At the CHGNet 0.3.0+D3(BJ) (machine-learned potential) level, Cs₂Ni₂Cl₃I₃ in No. 8 (remark: doubtful) shows a volume of 31.5 Å³ per atom.
At the WC level, BaMg₂PAs in No. 99 shows an electron effective mass of 0.36 electron masses.
According to DFT-PBE, a nanosheet of ordered W₀.₅Mo₀.₅O₃ (remark: doubtful: the gap is so narrow that the bands may be crossed or inverted) has a calculated band gap of 0.02 eV.
At the DFT-PBE level, Mg₃SSeTe in No. 156 (at 1 GPa) shows a hole mass (harmonic mean over directions) of 0.467 m_e.
At the AM05 level, hafnium oxide (HfO₂) in No. 141 (on the lattice of TiO2) shows a calculated smallest direct gap of 4.718 eV. Experiment gives unstrained HfO2 (monoclinic, P21/c) a smallest direct gap of 5.61 eV (powder, 300 K, diffuse reflectance).
At the DFT-PBEsol level, Co6Pd in P-3m1 (-0.75% biaxial strain in the (0001) plane) shows a lattice constant a of 2.500 Å, a lattice constant c of 28.32 Å, a density of 9.965 g/cm³, a mean distance to the nearest neighbour of 2.427 Å, a shortest distance from Pd to its first shell of neighbours of 2.500 Å and a longest distance from Pd to its first shell of neighbours of 2.640 Å.
According to DFT-r2SCAN, HfZrGeSiO₈ in No. 82 (+1.5% uniaxial strain along [100]) has a calculated band gap of 4.52 eV.
At the optB88-vdW level, ZrPd₅ in No. 216 shows a density of states within about 0.2 eV of the Fermi level of 0.728 states/eV per atom.
According to DFT-PBEsol, TaNbO₅ in No. 26 (-2.25% biaxial strain in the (001) plane) has an electron effective mass of 0.71 electron masses.
According to PW91, YMn₂O₄ in No. 15 (+2% biaxial strain in the (001) plane) (remark: not the ground state) has a calculated band gap of 0.49 eV.
According to DFT-r2SCAN, hcp palladium has a density of states within about 0.2 eV of the Fermi level of 2.309 states/eV per atom.
According to DFT-r2SCAN, lead selenide (PbSe) in No. 225 (on the lattice of PbS) has a mean distance to the nearest neighbour of 2.987 Å and a mean distance from the Se site to its 6 nearest neighbours of 2.987 Å.